DFT results

DFT-HSE06 predicts that LiZrBi (P4/nmm, no. 129) (on the lattice of ScZrBi) has a softest optical mode frequency at q = 0 (negative if unstable) of 37.24 1/cm. DFT-r2SCAN predicts that Y2RuSi (Amm2, no. 38) has a softest optical mode frequency at q = 0 (negative if unstable) of 102.6 1/cm. DFT-PBEsol predicts that Rb2ThPbSeS3 (Pm, no. 6) (on the lattice of K2ThPbSeS3) has a softest optical mode frequency at q = 0 (negative if unstable) of 46.89 1/cm, a mean electronic dielectric constant ε∞ of 5.976 and an isotropically averaged refractive index n(λ → ∞) of 2.445. DFT-r2SCAN gives L12 ZrPt3 (Pm-3m) (+0.75% biaxial strain in the (001) plane) a softest optical mode frequency at q = 0 (negative if unstable) of 106.9 1/cm. DFT-PBEsol gives Hf2ZrTi3N6 (C2/m) a softest optical mode frequency at q = 0 (negative if unstable) of 101.0 1/cm. DFT-PBEsol predicts that Mg3Ir2RhAl3 (P-62m, no. 189) has a softest optical mode frequency at q = 0 (negative if unstable) of 77.80 1/cm, a phonon-induced electrical resistivity parallel to the basal plane at room temperature of 13.01 μΩ-cm, a phonon-induced electrical resistivity in the c direction at room temperature of 33.59 μΩ-cm, an electron-phonon interaction constant lambda of 0.387 and a 300 K electron mean free path of 8.258 nm. DFT-HSE06 predicts that Cu3Ag (P-6m2, no. 187) has a softest optical mode frequency at q = 0 (negative if unstable) of 53.90 1/cm. DFT-PBEsol gives B2NP (P-4m2) (-1.2% biaxial strain in the (110) plane) a softest optical mode frequency at q = 0 (negative if unstable) of 255.0 1/cm, an average κL at room temperature of 111.4 W/m·K, a phonon thermal conductivity perpendicular to the c-axis at room temperature of 121.0 W/m·K, a lattice contribution to the c-axis thermal conductivity at room temperature of 92.32 W/m·K and a κl,avg (300 K, no isotope scattering) of 118.6 W/m·K. DFT-r2SCAN predicts that Sc3Al2AgSe8 (R3m, no. 160) has a softest optical mode frequency at q = 0 (negative if unstable) of 50.10 1/cm. DFT-PBEsol predicts that ThSi2-type YSi2 (I41/amd) (+3% uniaxial strain along [100], other dimensions held) has a softest optical mode frequency at q = 0 (negative if unstable) of 93.66 1/cm. r2SCAN+rVV10 predicts that ZrSn2Se6 (C2/m) has a softest optical mode frequency at q = 0 (negative if unstable) of 24.18 1/cm. DFT-HSE06 gives RbLiZnF6 (P312) (remark: doubtful: a missing or small moment may come from starting with too little spin, or none) a softest optical mode frequency at q = 0 (negative if unstable) of -441.9 1/cm. DFT-r2SCAN gives CuS (P63mc, no. 186) (-1.2% biaxial strain in the (0001) plane) a softest optical mode frequency at q = 0 (negative if unstable) of 26.84 1/cm. optB88-vdW gives LaIn2Al (P4/mmm, no. 123) a softest optical mode frequency at q = 0 (negative if unstable) of 63.39 1/cm. r2SCAN+rVV10 gives HfPt4S10 (C2/m, no. 12) (on the lattice of HfSn4S10) a softest optical mode frequency at q = 0 (negative if unstable) of 25.02 1/cm. DFT-PBEsol gives YCuSnSe2S (Cc, no. 9) (+1.2% biaxial strain in the (100) plane) a softest optical mode frequency at q = 0 (negative if unstable) of 36.17 1/cm. DFT-r2SCAN gives Ni3In (Pm-3m, no. 221) (+2.4% uniaxial strain along [001]) a softest optical mode frequency at q = 0 (negative if unstable) of 128.9 1/cm. Experiment gives unstrained Bi2O2Se (I4/mmm) a thermal conductivity of 1 W/(m K) (polycrystal, 295 K, measured total). Experiment gives unstrained Bi2O2Se (I4/mmm) a thermal conductivity of 1.74 W/(m K) (single crystal, in the basal plane, 300 K, frequency-domain thermoreflectance) and a thermal conductivity of 0.92 W/(m K) (single crystal, along c, 300 K, frequency-domain thermoreflectance). DFT-r2SCAN predicts that Bi2O2Se (I4/mmm, no. 139) (-1.5% biaxial strain in the (110) plane) has a softest optical mode frequency at q = 0 (negative if unstable) of 30.29 1/cm, an average κL at room temperature of 2.467 W/m·K, a phonon thermal conductivity perpendicular to the c-axis at room temperature of 3.009 W/m·K, a lattice contribution to the c-axis thermal conductivity at room temperature of 1.382 W/m·K and a κl,avg (300 K, no isotope scattering) of 2.480 W/m·K. DFT (LDA) gives PbO2 (Pnnm, no. 58) (at 4.5 GPa) a softest optical mode frequency at q = 0 (negative if unstable) of 95.35 1/cm. DFT-r2SCAN predicts that Zn2AgInTe4 (I-42m, no. 121) has a softest optical mode frequency at q = 0 (negative if unstable) of 42.47 1/cm, an average κL at room temperature of 4.029 W/m·K, a phonon thermal conductivity perpendicular to the c-axis at room temperature of 4.136 W/m·K, a lattice contribution to the c-axis thermal conductivity at room temperature of 3.814 W/m·K and a κl,avg (300 K, no isotope scattering) of 4.066 W/m·K. DFT-HSE06 gives NbW4Mo (C2/m, no. 12) (at 2 GPa) a softest optical mode frequency at q = 0 (negative if unstable) of 157.7 1/cm. DFT-HSE06 gives omega-Fe (P6/mmm, no. 191) a softest optical mode frequency at q = 0 (negative if unstable) of -36.30 1/cm. r2SCAN+D3(BJ)-ATM gives Ba2Mg2SeS3 (Pmm2, no. 25) a softest optical mode frequency at q = 0 (negative if unstable) of 50.04 1/cm, a mean electronic dielectric constant ε∞ of 4.742 and an isotropically averaged refractive index n(λ → ∞) of 2.178. GFN1-xTB (tight binding) predicts that Ti3MoC2N2 (Cmmm, no. 65) has a softest optical mode frequency at q = 0 (negative if unstable) of 48.82 1/cm.